CsBaBi6 in R-3m was studied in r²SCAN, where its calculated bandgap energy equals 0.0 eV.
PbPdO2 (lead palladium oxide) in Imma, no. 74 was studied in HSE06, where its calculated bandgap energy equals 1.0 eV.
Within HSE06, KNO2 (potassium nitrite) in Imm2, no. 44 is found to have a calculated bandgap energy of 4.5 eV.
CdInGaSe4 in I-4, no. 82 was studied in GW (G0W0 from r2SCAN), where its calculated bandgap energy equals 2.1 eV.
Li3NbOCl5 in Cmmm was studied in r2SCAN+rVV10, where its calculated bandgap energy equals 1.0 eV.
Within r²SCAN, TiO(OH)2 (titanyl hydroxide) in Pbam, no. 55 is found to have a calculated bandgap energy of 2.3 eV.
Within r²SCAN, RbCd2 in Imma, no. 74 is found to have a calculated bandgap energy of 0.0 eV.
Within r2SCAN+D4, BiCl (bismuth monochloride) in C2/m, no. 12 is found to have a calculated bandgap energy of 0.8 eV.
Within HSE06, Al6B19O30N5 in R3m, no. 160 is found to have a calculated bandgap energy of 9.0 eV.
Within HSE06, Na3SeF in Pm-3m, no. 221 is found to have a calculated bandgap energy of 3.3 eV.
ordered W0.5Mo0.5O3 in P2_1, no. 4 was studied in r2SCAN+rVV10, where its calculated bandgap energy equals 2.2 eV.
Within HSE06, Cs2(N3)Cl in I4/mmm, no. 139 is found to have a calculated bandgap energy of 5.4 eV.
Within HSE06, InSn2Br5 in I4/mcm, no. 140 is found to have a calculated bandgap energy of 2.8 eV.
Within r²SCAN, CaNH in Pnma is found to have a calculated bandgap energy of 2.6 eV.
Cs2SiAs2 in Ibam, no. 72 was studied in r2SCAN+rVV10, where its calculated bandgap energy equals 1.4 eV.
Within HSE06, alpha-Pb3V2O8 in C2 is found to have a calculated bandgap energy of 4.1 eV.
Within HSE06, Cd2InAlS4 in I-42m, no. 121 is found to have a calculated bandgap energy of 1.0 eV.
Within HSE06, Na5AgSb2S6 in Pm, no. 6 is found to have a calculated bandgap energy of 3.0 eV.
ZnZrNI3 in Pmmn, no. 59 was studied in HSE06, where its calculated bandgap energy equals 1.7 eV.
Within r²SCAN, BeB2 (beryllium diboride) in P6_3mc, no. 186 is found to have a calculated bandgap energy of 0.0 eV.
As measured, CuP2 (P21/c) has a band gap of 1.51 eV (optical absorption edge at room temperature). Within HSE06, CuP2 (copper diphosphide) in P2_1/c, no. 14 is found to have a calculated bandgap energy of 1.5 eV.
Ba5Ac2Nb16O40 in P2/m, no. 10 (spin polarization neglected) was studied in r²SCAN, where its calculated bandgap energy equals 0.0 eV.
In the lab, BaS2 (C2/c) shows a band gap of 2.72 eV (nanostructure, diffuse reflectance). BaS2 (barium disulfide) in C2/c, no. 15 was studied in HSE06, where its calculated bandgap energy equals 2.7 eV.
Within r²SCAN, MgCd(SCN)4 in I-4, no. 82 is found to have a calculated bandgap energy of 3.9 eV.